* Hf3ZrSe6S2, sheet: rev-vdW-DF2 CBM depth below vacuum 5.37 eV
* rocksalt NaCl(110) surface, t_film = 4.0 Å: LAK CBM depth below vacuum 1.68 eV [experiment: NaCl (rock salt, Fm-3m): electron affinity 0.5 eV (single crystal, from lowering of Na work function at Na colloids in NaCl, photoconductivity versus photoemission threshold)]
* SnPb3O4 (No. 107), two-dimensional crystal, 2L: DFT-LDA (remark: doubtful) CBM depth below vacuum 2.23 eV
* MoSeTe (R3m), sheet, 1 layer: PBE+D3(BJ) (remark: doubtful) CBM depth below vacuum 4.10 eV
* TlGaSSe, two-dimensional crystal: r²SCAN+rVV10 (remark: doubtful) CBM depth below vacuum 4.75 eV
* beta-Si3N4 (P63/m), (0001) surface, 7.3 Å film: r²SCAN+rVV10 CBM depth below vacuum 3.76 eV [experiment: Si3N4 (amorphous): electron affinity 2.1 eV]
* 3R-WS2, two-dimensional crystal, 1-layer slab: r²SCAN+rVV10 CBM depth below vacuum 3.83 eV
* tetragonal ZrO2(100) surface, t_film = 9.1 Å: DFT (PBEsol) CBM depth below vacuum 2.28 eV [experiment: ZrO2 (phase not stated): electron affinity 2.07 eV]
* zincblende GaN(110) surface, t_film = 9.5 Å: DFT (PBE) CBM depth below vacuum 4.07 eV [experiment: GaN (P63mc): electron affinity 4.1 eV (n-type)]
* galena (PbS) (No. 225), (110) face, t_film = 4.2 Å: SCAN CBM depth below vacuum 3.06 eV [experiment: PbS (Fm-3m): electron affinity 4.6 eV (300 K)]
* rhombohedral GeSe (R3m), sheet, 2 layers: HSE06@PBE (remark: doubtful) CBM depth below vacuum 4.27 eV [experiment: GeSe (Pnma): electron affinity 4.27 eV (ionisation energy less the band gap)]
* Sb2S3 (No. 12), two-dimensional crystal, 2L: PBE+D3(BJ) CBM depth below vacuum 4.81 eV